Calculated properties

compound	symmetry	system	theory	result	experiment
KEuMo2O8	P-1	-	r2SCAN, at 300 K with vibrations	volume at 300 K with vibrations by r2SCAN 14.76 Å³ per atom	-
LiHf3Te6	P-3m1, trigonal	-	optB86b-vdW	net magnetic moment 0.0 μB per atom	-
AlB2-type TaB2	P6/mmm, hexagonal	-	DFT-PBEsol	shear modulus 215 GPa; Young's modulus 527 GPa	shear modulus = 228 GPa (powder), Young's modulus = 550 GPa
BaZr(AsO4)2	C2/m, monoclinic	-	DFT-HSE06	calculated least direct gap 5.74 eV; calculated band gap with spin-orbit coupling 5.74 eV	-
orthorhombic BaCl2	Pnma	(100) surface	DFT-r2SCAN	surface energy 0.3 J/m²	-
Cs2Ti4O9	C2/m	-	DFT-r2SCAN	formation energy -3.1 eV per atom	-
LaB2C2	P4/mbm, tetragonal	-	phonons alone in r2SCAN, at 300 K	mean free path of electrons at 300 K in r2SCAN, with any correction for spin-orbit coupling 12.8 nm; phonon-limited resistivity at 300 K in r2SCAN, with any correction for spin-orbit coupling 14.41 μΩ cm	-
Sr5Sn2As6	Pbam, orthorhombic	-	r2SCAN+rVV10	volume 29 Å³ per atom	volume = 28.80 Å³/atom (150 K, diffraction)
LiScO2	I4_1/amd, tetragonal	-	PBEsol, with HSE06's band energies	weighted electron mobility, the mobility times the density-of-states mass to the power 3/2 49 cm²/(V s); electron mobility along c, where the crystal is tetragonal, trigonal or hexagonal 24 cm²/(V s); valley factor of the electrons 1.2	-
rhombohedral LaOF	R-3m	-	DFT-r2SCAN	formation energy -4.2 eV per atom	formation enthalpy = -1211 kJ/mol (powder, 298 K, oxide melt drop solution calorimetry)
TlGaSe3	P21/c	-	AMSET without the carriers' screening of phonons (r2SCAN's bands fitted to HSE06's, with spin-orbit coupling)	mobility of holes at 900 K by AMSET 1 cm²/(V s); peak power factor with holes at 900 K by AMSET 1.1 μW/(cm K²); Seebeck coefficient with 10¹⁹ holes per cm³ at 900 K by AMSET 490 μV/K; peak figure of merit with holes at 900 K for an assumed lattice 0.10; mobility of holes at 900 K by AMSET along the second-best axis 1 cm²/(V s); rate at which polar phonons scatter holes in the pure crystal at 900 K 1124.5 per ps	-
V3GaC2	P6_3/mmc, hexagonal	-	DFT-r2SCAN	resistivity at 300 K of a square wire 8 nm wide in r2SCAN, with any correction for spin-orbit coupling 30.5 μΩ cm; Drude lifetime of the electrons at 300 K in r2SCAN, with any correction for spin-orbit coupling 13.9 fs; phonon-limited resistivity at 77 K by Ziman's formula 1.58 μΩ cm; plasma energy in r2SCAN, with any correction for spin-orbit coupling 3.54 eV; rise of the phonon-limited resistivity with temperature at 300 K in r2SCAN, with any correction for spin-orbit coupling 0.501 % per K; ratio of the highest to the lowest resistivity by direction in r2SCAN, with any correction for spin-orbit coupling 3.93	-
monoclinic NbTe2	-	-	r2SCAN+rVV10	bulk modulus 41 GPa	-
Hf2Ge	I4/mcm, tetragonal	-	linear response in r2SCAN	electron-phonon coupling λ 0.31	-
ZnAuF5	P-1, triclinic	-	Meep, on r2SCAN with the gap of HSE06	wire-grid extinction ratio at 193 nm 4.8 dB; wire-grid transmittance at 193 nm 70 %	-
Mn2FeO5	Cmcm, orthorhombic	-	r2SCAN+U	volume 11 Å³ per atom	-